Calculated properties

| Crystal | Symmetry | System | Theory | Result |
|---|---|---|---|---|
| Ge: the Ge(001) surface with 3 O and 2 H added, structure d8f426 | - | - | PBEsol | energy relative to the starting structure 0.10 eV |
| NaN3 | R-3m | (01-12) surface | r²SCAN+rVV10 | VBM depth below vacuum 5.47 eV |
| cubic K2SiF6 | Fm-3m | - | an estimate of the light of Eu²⁺ (r²SCAN+U ΔSCF, scaled to measurement, and a learned potential's force constants for a structure that it relaxed and DFT didn't) | estimated Eu²⁺ 5d–4f emission energy 3.72 eV |
| Zr₂Sb₂S₇ | P3̄m1, #164 | - | r²SCAN+rVV10 | ρ 4.15 g cm⁻³; energy above the lowest-energy combination of other phases 51 meV per atom; E_coh per atom 4.63 eV per atom |
| TiCoNi₂ | Ama2, #40 | - | DFT-r2SCAN | ρ 8.12 g cm⁻³; E_coh per atom 5.01 eV per atom; total density of states (TDOS) at EF 0.534 per eV per atom |
| lanthanum zinc titanate | R3̄, #148 | - | DFT-r2SCAN | ρ 6.59 g cm⁻³; energy above the lowest-energy combination of other phases 10 meV per atom; E_coh per atom 6.37 eV per atom |
| AcIr₃B₂ (112̄1) surface | P6/mmm, #191 | - | DFT-r2SCAN | surface energy per unit area 1.45 J m⁻² |
| ZnSiCl | P-3m1 | (0001) surface | r²SCAN+rVV10 | VBM depth below vacuum 4.67 eV |